Simulation summary

When undoped MgGeP2 (sphalerite, F-43m) is measured, the band gap is 2.0 eV. When a Sb_P center in MgGeP₂ (P4̄m2) (substitution level 1/16) is calculated with HSE06, the calculated widest gap near the Fermi level is 0.603 eV and the calculated gap between filled and empty levels is 0.603 eV.
We ran HSE06 on a neutral V_As center (site 2 of 5) in GaAl₅PAs₅ (Pmm2) (cell size N_atoms = 24) and found that its calculated widest gap near the Fermi level is 1.008 eV and its calculated gap between filled and empty levels is 0.000 eV.
We ran HSE06 on ordered Mg₀.₂₅Hg₀.₅Zn₀.₂₅S (R3m) and found that its calculated widest gap near the Fermi level is 1.564 eV and its calculated gap between filled and empty levels is 1.564 eV.
When a neutral Bi_Tl center (site 1 of 2) in ScTl₂BiSe₄ (P2/m) (cell size N_atoms = 32) is calculated with HSE06 (remark: doubtful), the calculated widest gap near the Fermi level is 0.362 eV.
We ran r2SCAN on a Ni_Ag center in LaAgCdP₂ (P3m1) (substitution level 1/9) and found that its calculated widest gap near the Fermi level is 0.484 eV and its calculated gap between filled and empty levels is 0.000 eV.
When a neutral Liᵢ center in Pb₄Sn₃S₅Se₂ (Cm) (cell size N_atoms = 42) is calculated with HSE06, the calculated widest gap near the Fermi level is 0.335 eV and the calculated gap between filled and empty levels is 0.000 eV.
We ran r2SCAN-L on a sheet of Mo3S5Te and found that its calculated widest gap near the Fermi level is 1.436 eV and its calculated gap between filled and empty levels is 1.436 eV.
When a neutral Teᵢ center in Li₂YBiTe₄ (P2/m) (cell size N_atoms = 32) is calculated with HSE06, the calculated widest gap near the Fermi level is 1.342 eV and the calculated gap between filled and empty levels is 1.342 eV.
In experiments on undoped GeBi2Te4 (trigonal, R-3m), the band gap is 0.19 eV. When a Mg_Bi center in GeBi₂Te₄ (R3̄m) (substitution level 1/8) is calculated with HSE06, the calculated widest gap near the Fermi level is 1.140 eV and the calculated gap between filled and empty levels is 0.000 eV.
In the lab, NiWO4 (P2/c) shows an optical gap of 3.0 eV (from a Tauc plot that assumes an indirect gap, at room temperature, by optical absorption, on a platelet of compacted powder). We ran HSE06 on a Li_Ni center in wolframite NiWO₄ (substitution level 1/4) (remark: not the ground state) and found that its calculated widest gap near the Fermi level is 2.965 eV, its calculated gap between filled and empty levels is 0.000 eV, its net spin moment of the cell is 5 μB and its largest spin moment on one atom is 1.712 μB.
When Ba2In2O5 (Ima2) is measured, the optical gap is 2.94 eV (at an unstated temperature, by diffuse reflectance spectroscopy, on a polycrystal). We ran HISS on Ba₂In₂O₅ (C2/m) and found that its calculated widest gap near the Fermi level is 4.106 eV and its calculated gap between filled and empty levels is 4.106 eV.
When MnAt₂ (C2/m) is calculated with B3PW91, the calculated widest gap near the Fermi level is 3.107 eV, the calculated gap between filled and empty levels is 3.107 eV and the largest spin moment on one atom is 4.500 μB.